1. GaIY in P-3m1: r²SCAN+rVV10 ΔHf -1.23 eV/atom
2. vulcanite (CuTe): LDA ΔHf -0.04 eV/atom; vs lab value: formation enthalpy = -23.5 kJ/mol, or -0.122 eV per atom (give or take 0.016, at 298 K, from the electromotive force of cells)